{"compound": "GdAu3O6", "space_group": "#15", "method": "HSE06, on the structure from r²SCAN", "electronic permittivity in HSE06": 5.76}
{"compound": "SnTe", "space_group": "#186", "method": "HSE06, on the structure from r²SCAN+rVV10", "electronic permittivity in HSE06": 16.62, "lab value": "SnTe (cubic, Fm-3m): electronic permittivity = 46.3 (298 K)"}
{"compound": "ordered Hf0.3Ti0.7O2", "space_group": "#13", "method": "HSE06, on the structure from HSEsol", "electronic permittivity in HSE06": 5.32}
{"compound": "La2ZrTiO4N2", "space_group": "Pc", "method": "HSE06, on the structure from r²SCAN", "electronic permittivity in HSE06": 5.96}
{"compound": "beta-SnS", "space_group": "Cmcm", "method": "HSE06, on the structure from rev-vdW-DF2", "electronic permittivity in HSE06": 15.56, "lab value": "SnS (Pnma): electronic permittivity = 19 (single crystal, along b, 300 K, oscillator fit to polarised far-infrared reflectivity)"}
{"compound": "HfOSe", "space_group": "P213", "method": "HSE06, on the structure from r²SCAN+rVV10", "electronic permittivity in HSE06": 7.20}
{"compound": "BaPbTi2O6", "space_group": "#160", "method": "HSE06, on the structure from r²SCANh", "electronic permittivity in HSE06": 5.49}
{"compound": "double perovskite Bi2NiMnO6", "space_group": "#14", "method": "HSE06, on the structure from r²SCAN+U", "electronic permittivity in HSE06": 7.32}
{"compound": "Li2BeF4", "space_group": "#63", "method": "HSE06, on the structure from r²SCAN", "electronic permittivity in HSE06": 1.89}
{"compound": "KAsP2O7", "space_group": "#14", "method": "HSE06, on the structure from r²SCAN", "electronic permittivity in HSE06": 2.61}
{"compound": "3C-SiC", "method": "HSE06, on the structure from r²SCANh", "electronic permittivity in HSE06": 6.37, "lab value": "electronic permittivity = 6.52 (3C, 300 K)"}
{"compound": "GdBiFe2O6", "space_group": "P21/m", "method": "HSE06, on the structure from r²SCAN", "electronic permittivity in HSE06": 5.96}
{"compound": "KSbTe2", "space_group": "#166", "method": "HSE06, on the structure from r²SCAN+rVV10", "electronic permittivity in HSE06": 11.73}
{"compound": "Zn3Ti4Mo3O20", "space_group": "#13", "method": "HSE06, on the structure from r²SCANh", "electronic permittivity in HSE06": 5.30}
{"compound": "PoS2", "space_group": "R-3m", "method": "HSE06, on the structure from r²SCAN+D4", "electronic permittivity in HSE06": 11.24}
{"compound": "BiMgAlS4", "space_group": "#126", "method": "HSE06, on the structure from r²SCAN", "electronic permittivity in HSE06": 6.71}
{"compound": "Gd2ZrO5", "space_group": "#63", "method": "HSE06, on the structure from r²SCAN", "electronic permittivity in HSE06": 3.54}
{"compound": "BaZnCl2F2", "space_group": "#36", "method": "HSE06, on the structure from r²SCAN", "electronic permittivity in HSE06": 2.83}
{"compound": "1T-ZrS2", "space_group": "P-3m1", "method": "HSE06, on the structure from r²SCAN+rVV10", "electronic permittivity in HSE06": 7.34, "lab value": "electronic permittivity = 9.23 (in the basal plane, infrared reflectivity)"}
{"compound": "YTiTaO6", "space_group": "#143", "method": "HSE06, on the structure from r²SCANh", "electronic permittivity in HSE06": 4.27}
{"compound": "2H-MoS2", "method": "HSE06, on the structure from r²SCAN+rVV10", "electronic permittivity in HSE06": 11.32, "lab value": "electronic permittivity = 6.2 (single crystal, along c, oscillator fit to polarized infrared reflectance)"}
{"compound": "Na4Sr(CN2)3", "space_group": "#229", "method": "HSE06, on the structure from r²SCAN", "electronic permittivity in HSE06": 2.92}
{"compound": "ThCuPSe", "space_group": "#156", "method": "HSE06, on the structure from r²SCAN", "electronic permittivity in HSE06": 10.22}
{"compound": "CdI2-type SiS2", "space_group": "#164", "method": "HSE06, on the structure from r²SCAN+rVV10", "electronic permittivity in HSE06": 6.03}